First-principles data

When ordered Ge0.5Si0.5O2 (P21/c) (+2% uniaxial strain parallel to [001]) is calculated with PBE, the longest Si–X distance (X = first-shell neighbor) is 1.883 Å and the mean transverse normal strain is -0.498 %.
We ran HSE06 on ordered In0.4Ga0.2Al0.4P (R3m) and found that its theoretical band-gap energy is 2.0 eV.
We ran PBEsol on Ga4N3P (P-43m) ((111) biaxial strain, ε = -1%) and found that its strain energy E_s is 2.808 meV per atom and its avg. in-plane stress (+ = tension) is -3.370 GPa.
We ran PET-OMat-S (machine-learned potential) on Cu3GaNi3Ta (Pmmm) and found that its V/N is 13 Å3/atom.
In experiments on MnSO4 (Cmcm), the ordered moment is 4.8 μB (for Mn, at 4.2 K, by neutron diffraction, on a polycrystal). When alpha-manganese sulfate ((001)-layered antiferromagnetic order) is calculated with r2SCAN, the highest spin moment of any atom is 4.589 μ_B and the energy difference ΔE with respect to the ferromagnetically initialised state is -9.43 meV per Mn atom.
When Zn2SSe (P63mc) (+1% biaxial strain in the (0001) plane) is calculated with HSE06@PBE, the theoretical E_g (direct) is 2.354 eV.
We ran HSEsol on ordered HfGe0.5Si0.5O4 (I-4m2) and found that its theoretical band-gap energy is 6.7 eV.
We ran LDA on Pt3S2Se4 (C2/m) (-2.4% uniaxial strain parallel to [010]) and found that its density of states within about 0.2 eV of the Fermi energy is 0.157 states/eV per atom.
When ordered Hf0.25Ti0.75O2 (C2/m) ((100) biaxial strain, ε = +2%) is calculated with PET-OMAD-S (machine-learned potential), the strain energy E_s is 8.523 meV per atom and the avg. in-plane stress (+ = tension) is 6.378 GPa.
When Ba2InO6Sb (P4/mmm) is calculated with PET-MAD-S 1.6 (machine-learned potential), the incompressibility is 132 GPa.
When Ge2Pt2Th (P4/nmm) is calculated with PET-OMat-S (machine-learned potential), the softest optical mode frequency at q = 0 (negative if unstable) is 19.35 cm⁻¹.
Experiment gives unstrained CrGe3La (hexagonal perovskite, P63/mmc) a = 6.169, c = 5.752 Å (5 K, neutron powder diffraction). When CrGe3La (P63/mmc) ((10-10) biaxial strain, ε = +3%) is calculated with PBEsol, the c-axis lattice parameter is 5.822 Å, the crystal density is 7.056 g/cm³, the average nearest-neighbor distance is 2.615 Å, the shortest Ge–X distance (X in the first shell) is 2.484 Å, the longest Ge–X distance (X = first-shell neighbor) is 2.677 Å and the (10-10) out-of-plane strain is -1.463 %.
When CoFe2Mn (C2/m) is calculated with PBEsol (remark: doubtful), the shortest Co–X distance (X in the first shell) is 2.430 Å and the longest Co–X distance (X = first-shell neighbor) is 2.449 Å.
When ordered WSe1.25Te0.75 (P3m1) (-0.5% uniaxial strain parallel to [1-100]) is calculated with r²SCAN+rVV10, the reciprocal of the direction-averaged inverse hole effective mass is 0.982 m_0.
We ran PBE on SrPbSn2O6 (Pmm2) and found that its E_f is -1.8 eV/atom.
We ran r2SCAN on Au2F6Mn (P42/mnm) and found that its highest spin moment of any atom is 3.970 μ_B.
We ran LDA on a sheet of ZrSnSe4 (on the lattice of ZrSnS4) and found that its E_vac − E_F is 5.7 eV.
We ran PBEsol on Mn2FePtPd4 (Pmm2) (on the lattice of Mn2FePtNi4) and found that its net magnetic moment μ is 1.1 μB/atom.
We ran vdW-DF-C09 on HfSSe (P-3m1) and found that its incompressibility is 42 GPa.
We ran SevenNet-l3i5 (machine-learned potential) on HfO7SnSr3 (I4mm) and found that its shear modulus (VRH average) is 74.33 GPa, its VRH Young's modulus is 187.0 GPa, its second-order elastic constant C11 is 255.6 GPa, its second-order elastic constant C12 is 53.69 GPa, its second-order elastic constant C13 is 74.57 GPa and its second-order elastic constant C33 is 243.8 GPa.
We ran r2SCAN on AlBNSb (Cm) (-1.5% uniaxial strain parallel to [010]) and found that its cell parameter a is 16.81 Å, its b lattice parameter is 3.073 Å, its c-axis lattice parameter is 4.879 Å, its crystal density is 4.594 g/cm³, its average nearest-neighbor distance is 1.863 Å and its shortest Sb–X distance (X in the first shell) is 2.235 Å.
Experiment gives InSe (rhombohedral, R3m) a smallest direct gap of 1.35 eV. When monoclinic indium monoselenide (C2/m) is calculated with r²SCAN+rVV10, the theoretical E_g (direct) is 1.585 eV.
We ran r²SCAN+rVV10 on iron(II) sulfide (P4/nmm) and found that its density of states within about 0.2 eV of the Fermi energy is 0.484 states/eV per atom and its average v_F is 3.421 10⁵ m/s.
When TaP (P-6m2) (-0.75% biaxial strain in the (11-20) plane) is calculated with r2SCAN, the density of states within about 0.2 eV of the Fermi energy is 0.143 states/eV per atom, the strain energy E_s is 2.445 meV per atom and the avg. in-plane stress (+ = tension) is -3.253 GPa.
We ran MACE-MPA-0 (machine-learned potential) on MoO2PbS (P4/mmm) and found that its softest optical mode frequency at q = 0 (negative if unstable) is -128.1 cm⁻¹.
When rocksalt vanadium monohydride (Fm-3m) is calculated with PBEsol (remark: doubtful: the cell is unstable against strain in DFT), the second-order elastic constant C11 is 202.2 GPa, the second-order elastic constant C12 is 221.9 GPa and the second-order elastic constant C44 is -28.97 GPa.
When CN3Zr4 (Pm-3m) ((001) biaxial strain, ε = -1.5%) is calculated with PBEsol, the density of states within about 0.2 eV of the Fermi energy is 0.282 states/eV per atom and the avg. in-plane stress (+ = tension) is -10.54 GPa.
When zinc germanium nitride (R3m) is calculated with PET-OMat-S (machine-learned potential), the incompressibility is 142 GPa.
When a two-dimensional (2D) nanosheet of Sb3ScSe3Te3 is calculated with LDA (remark: doubtful), the valence band maximum below the vacuum level is 5.3 eV.
When SnBr4 (P21/c) (+2.25% shear strain between [010] and [001]) is calculated with rev-vdW-DF2 (remark: doubtful), the reciprocal of the direction-averaged inverse hole effective mass is 1.225 m_0.
When unstrained RbBr (rocksalt, Fm-3m) is measured, the band gap is 7.4 eV. We ran PBE on rock-salt RbBr (Fm-3m) (+1.5% biaxial strain in the (110) plane) and found that its theoretical E_g (direct) is 4.119 eV.
We ran rev-vdW-DF2 on CdBeH2F2 (Cmmm) and found that its cell parameter a is 6.016 Å, its c-axis lattice parameter is 3.634 Å, its crystal density is 3.630 g/cm³ and its average nearest-neighbor distance is 1.587 Å.